revTPSS gives alpha-tungsten a longitudinal acoustic velocity (v_L) of 5.34 km/s, a transverse speed of sound of 2.92 km/s and a T_D of 388 K. Measurements on it find a longitudinal speed of sound of 5.18 km/s (ultrasonic), a transverse speed of sound of 2.89 km/s (ultrasonic) and a Debye temperature of 400 K (calorimetric, low-temperature limit).

BLYP predicts that alpha-titanium silicocarbide has a longitudinal acoustic velocity (v_L) of 8.72 km/s, a transverse speed of sound of 5.32 km/s and a T_D of 753 K. Experiment gives it a longitudinal speed of sound of 9.19 km/s (at room temperature, by resonant ultrasound spectroscopy, on a polycrystal), a transverse speed of sound of 5.67 km/s (polycrystal, resonant ultrasound spectroscopy) and a Debye temperature of 784 K (polycrystal, from elastic constants, ultrasonic pulse-echo).